Calculated properties

[r2SCAN+D3(BJ)] trigonal W₄S₇Te (No. 156): computed direct band gap = 0.929 eV
[GLLB-SC] α-calcium fluoride, +1.5% biaxial strain in the (110) plane: directionally averaged hole effective mass (harmonic mean) = 1.038 mₑ
[WC] cubic Cs₂PdH₆ (No. 225), on the lattice of Rb2PdH6: G_Hill = 5.27 GPa, VRH-averaged elastic modulus E = 14.73 GPa, C11 = 31.02 GPa, C12 = 20.58 GPa, C44 = 5.30 GPa
[RPA@r2SCAN] orthorhombic aluminum orthovanadate (AlVO₄) (No. 63): formation energy per atom = -2.7 eV/atom
[HSE12s] tetragonal CaAg₆Ge₂ (No. 123), -2% biaxial strain in the (001) plane: V/N = 19 Å³ per atom
[SevenNet-0 (machine-learned potential)] tetragonal KNaCu₂C₄ (No. 123): G_Hill = 18.52 GPa, VRH-averaged elastic modulus E = 47.92 GPa, C11 = 33.90 GPa, C12 = 17.18 GPa, C13 = -6.65 GPa, C33 = 413.3 GPa
[GFN1-xTB (tight binding)] NbW3Se7Te (P3m1), -1.5% uniaxial strain along [1-100]: near-Fermi-level density of states (DOS, window half-width ≈ 0.4 eV) = 0.374 states/eV per atom
[DFT-LDA] CdZn3O4 (P-4m2), -1.5% biaxial strain in the (001) plane: computed band gap = 0.4 eV; vs experiment: CdZn3O4 (alloy, P63mc): band gap 2.46 eV (film, near-band-edge luminescence)
[DFT (r2SCAN)] tetragonal Sc₂OsNi (No. 123): V/N = 16 Å³ per atom
[hybrid DFT (HSE06)] rhombohedral B₅AlN₄P₂ (No. 146), +1% biaxial strain in the (0001) plane: computed direct band gap = 3.513 eV, directionally averaged hole effective mass (harmonic mean) = 0.791 mₑ, strain energy per atom = 3.588 meV/atom, mean in-plane normal stress in the tension-positive convention = 6.563 GPa
[LAK] monoclinic TiWAl₆ (No. 12) (remark: doubtful: it includes the strain energy of another functional's geometry): formation energy per atom = -0.3 eV/atom
[evGW0@PBEsol] cubic Cs₂InBiBr₆ (No. 225), -1% biaxial strain in the (001) plane: computed band gap = 1.4 eV
[DFT-LDA] monoclinic Mo₃ReS₆Te₂ (No. 8), at 2 GPa: computed band gap = 0.0 eV
[SevenNet-0 (machine-learned potential)] YPdAu4 (Cmcm) (remark: doubtful: it relaxed to a cell whose proportions differ from the given one's by over 8%): formation energy per atom = -0.5 eV/atom
[SOGGA] Cu2AuAl (P4/mmm): V/N = 13 Å³ per atom
[TM] URu4B (P6/mmm): magnetic moment = 0.2 Bohr magnetons per atom
[AM05] tetragonal Hf₂Co₂Pt (No. 127): V/N = 15 Å³ per atom
[DFT-LDA] cubic PbVO₃ (No. 221): computed band gap = 0.0 eV
[DFT (r2SCAN)] cubic TiIrCu₄ (No. 216), +2.4% biaxial strain in the (001) plane: density ρ = 10.70 g/cm³, average distance from each atom to its closest neighbor = 2.489 angstrom, shortest Cu–neighbor distance in the first coordination shell = 2.365 angstrom, first-shell Cu bond distance (max.) = 2.422 angstrom, perpendicular strain ε⊥ along the (001) normal = -2.023 %
[hybrid DFT (HSE06)] monoclinic NaBiPb₂O₆ (No. 12): computed band gap = 1.5 eV
[PET-OMat-S+D3(BJ) (machine-learned potential)] trigonal W₃S₂Se₂Te₂ (No. 156): V/N = 21 Å³ per atom
[hybrid DFT (HSE06)] trigonal Ni₂PtAl₃ (No. 156): formation energy per atom = -0.4 eV/atom
[PET-OMat-S (machine-learned potential)] rhombohedral Zr₅In₂N₃ (No. 166) (remark: without LO-TO splitting): highest-frequency Γ mode without LO–TO splitting = 500 1/cm
[hybrid DFT (HSE06)] Li2InGaTe4 (I-42m) (remark: doubtful: it includes the strain energy of another functional's geometry): formation energy per atom = -0.7 eV/atom